DFT results

## orthorhombic Ni6PtFe [Pmm2]
EAM (force field) results
remark: without LO-TO splitting
maximum zone-center phonon frequency (no LO-TO splitting): 307 1/cm

## trigonal GaBaGeH [P3m1]
r2SCAN meta-GGA results
remark: without LO-TO splitting
maximum zone-center phonon frequency (no LO-TO splitting): 1188 1/cm

## triclinic Hf3Se2S4 [P-1]
PET-OMAD-S+D3(BJ) (machine-learned potential) results
remark: without LO-TO splitting
maximum zone-center phonon frequency (no LO-TO splitting): 318 1/cm

## rhombohedral CoRuSi4 [R-3m]
PET-OMat-S (machine-learned potential) results
remark: without LO-TO splitting
maximum zone-center phonon frequency (no LO-TO splitting): 335 1/cm

## trigonal AlGa4InN6 [P3m1]
GFN1-xTB (tight binding) results
remark: without LO-TO splitting
maximum zone-center phonon frequency (no LO-TO splitting): 518 1/cm

## t-tellurium, uniaxial [1-100] strain of +0.8%
r2SCAN+D3(BJ) results
remark: without LO-TO splitting
maximum zone-center phonon frequency (no LO-TO splitting): 138 1/cm
lab value: unstrained Te (crystalline tellurium (helical chains), P3121): highest zone-centre phonon 144 cm⁻¹ (Raman spectroscopy)

## alpha-quartz silica [P3221], under biaxial strain of +2.4% in the (0001) plane, other dimensions fixed
DFT (PBEsol) results
remark: without LO-TO splitting
maximum zone-center phonon frequency (no LO-TO splitting): 1150 1/cm
lab value: unstrained SiO2 (P3221): highest zone-centre phonon 1157 cm⁻¹ (1.5 K, infrared reflectivity fit)

## Li2SrSnS4 [I-42m], at 2 GPa
DFT (PBEsol) results
remark: without LO-TO splitting
maximum zone-center phonon frequency (no LO-TO splitting): 401 1/cm